{"formula": "YScTe₂SeS", "sg": "P1̄, no. 2", "xc": "r²SCAN", "atomic volume [Å3/atom]": 27.1}
{"formula": "Zr2CS MAX phase", "sg": "P63/mmc", "case": "(10-10) surface", "xc": "r²SCAN", "work function Φ [eV]": 3.37}
{"formula": "Ca₂CrHf₄V₂Si₃O₂₄", "sg": "C2, no. 5", "xc": "r²SCAN", "atomic volume [Å3/atom]": 15.0}
{"formula": "KBC₅", "sg": "Pmm2, no. 25", "xc": "G0W0 from r2SCAN", "theoretical spin-orbit-corrected G0W0 minimum direct gap [eV]": 0.26, "theoretical offset of the smallest direct gap above the band gap in G0W0 with SOC [eV]": 0.00}
{"formula": "monoclinic LaVO₄", "xc": "r²SCAN", "bulk modulus B_0 [GPa]": 105, "experiment": "bulk modulus 99 GPa (equation of state)"}
{"formula": "Cs₂BiTe₂I", "sg": "P3̄m1, no. 164", "xc": "r2SCAN+rVV10", "crystallographic density D_x [g/cm3]": 5.36, "energy relative to competing phases [meV per atom]": 43, "E_coh per atom [eV per atom]": 2.80}
{"formula": "RbCoMn₂O₆", "sg": "P3̄1m, no. 162", "case": "temperature: 300, mass of: Rb, mass: 39.1", "xc": "Boltzmann equation in r2SCAN+U, with Rb's mass set to 39.1", "ratio of highest to lowest directional lattice thermal conductivity at 300 K from the Boltzmann transport equation with r2SCAN+U and a modified atomic mass for one element": 16.43, "r2SCAN+U BTE mode-averaged phonon linewidth normalized by frequency at 300 K with mass substitution on one element [%]": 0.70, "interband tunnelling share of the lattice thermal conductivity at 300 K (Boltzmann equation, r²SCAN+U, modified mass for one element) [%]": 1.00, "proportion of heat-carrying phonon scattering caused by 4-phonon interactions at 300 K (Peierls-Boltzmann equation, r2SCAN with a Hubbard U correction, one element assigned a different mass) [%]": 10.0, "mean free path Λ_50 at which the normalised cumulative κ_lat reaches 0.5 (r²SCAN+U BTE, one element's mass modified, T = 300 K) [nm]": 33.8}
{"formula": "Lu₃Fe₂Si₃", "sg": "Cmcm, no. 63", "xc": "r²SCAN", "E_f [eV per atom]": -0.65}
{"formula": "Dy5S7", "sg": "C2/m", "xc": "r2SCAN+rVV10", "crystallographic density D_x [g/cm3]": 6.40, "energy relative to competing phases [meV per atom]": 2, "DOS at the Fermi level [per eV per atom]": 0.11, "experiment": "density 6.35 g/cm³"}
{"formula": "Ta₃C₂H", "sg": "R3m, no. 160", "xc": "r²SCAN", "crystallographic density D_x [g/cm3]": 14.36, "energy relative to competing phases [meV per atom]": 29, "E_coh per atom [eV per atom]": 7.49, "DOS at the Fermi level [per eV per atom]": 0.37}
{"formula": "zircon-type TiSiO₄", "xc": "r2SCAN+U", "E_f [eV per atom]": -3.09}
{"formula": "ordered CdSe₀.₂₅S₀.₇₅", "sg": "Pmn2₁, no. 31", "xc": "HSE", "theoretical direct band gap [eV]": 2.00, "theoretical band gap with SOC [eV]": 1.95, "crystallographic density D_x [g/cm3]": 4.93, "energy relative to competing phases [meV per atom]": 3}
{"formula": "NaSn₂As₂", "sg": "R3̄m, no. 166", "xc": "r2SCAN+rVV10", "E_f [eV per atom]": -0.33}
{"formula": "CaZnO2", "sg": "Pnma", "xc": "r²SCAN", "E_f [eV per atom]": -2.39}
{"formula": "MgTi₄GeN₄", "sg": "P6₃/mmc, no. 194", "xc": "r²SCAN", "atomic volume [Å3/atom]": 10.8}
{"formula": "TaAu₂", "sg": "I4/mmm, no. 139", "xc": "G0W0 from r2SCAN", "hot-electron lifetime at 2 eV (G0W0) [fs]": 2.5, "inelastic mean free path (IMFP) of 2 eV electrons from G₀W₀ [nm]": 1.1, "inelastic mean free path (IMFP) of 5 eV electrons from G₀W₀ [nm]": 1.1, "inelastic lifetime τ of 2 eV holes in the G0W0 approximation [fs]": 6.2, "hot-hole inelastic mean free path λ_h at 2 eV from one-shot GW [nm]": 3.7}
{"formula": "Li₂ScMgSnSb", "sg": "R3m, no. 160", "xc": "HSE", "theoretical VBM–CBM gap [eV]": 1.32}
{"formula": "Cu3TaTe4", "sg": "P-43m", "xc": "QSGW with the vertex", "fundamental gap from vertex-corrected quasiparticle self-consistent GW [eV]": 1.89, "lowest direct QP bandgap (QSGW incl. vertex correction) [eV]": 2.40}
{"formula": "BiZn₄Sb₇O₁₆", "sg": "Pm, no. 6", "xc": "r2SCAN+rVV10", "shear modulus μ [GPa]": 13, "Young's modulus E [GPa]": 37}
{"formula": "Li₂Mg₁₂ScAlO₁₆", "sg": "R3̄m, no. 166", "xc": "r²SCAN", "crystallographic density D_x [g/cm3]": 3.55, "energy relative to competing phases [meV per atom]": 16, "E_coh per atom [eV per atom]": 5.39}
{"formula": "Hf2TiNb3O9N3", "sg": "P21", "case": "(10-1) surface", "xc": "r²SCAN", "γ_surf [J/m^2]": 1.34}
{"formula": "ScHfAl", "sg": "P6₃/mmc, no. 194", "xc": "r²SCAN", "root mean square Fermi velocity [10⁵ m/s]": 2.99, "plasma frequency along the a axis [eV]": 2.70, "unscreened plasma frequency along b [eV]": 2.70, "plasma frequency ω_p along c [eV]": 3.87}
{"formula": "In(TeO₃)F", "sg": "Pnma, no. 62", "xc": "r2SCAN+rVV10", "E_f [eV per atom]": -1.69}
{"formula": "Bi4As4O11S", "sg": "P1", "xc": "r2SCAN+D4", "E_f [eV per atom]": -1.27}